How well do first-principles methods describe C10H4F3NO2S (P21/c)?

Volume. Calculations give 10.88 Å³/atom with rVV10, 10.93 Å³/atom with r2SCAN+D3(BJ) and 11.4 Å³/atom with HSE06+D3(BJ). In the lab it is 11.35 Å³/atom (120 K, diffraction).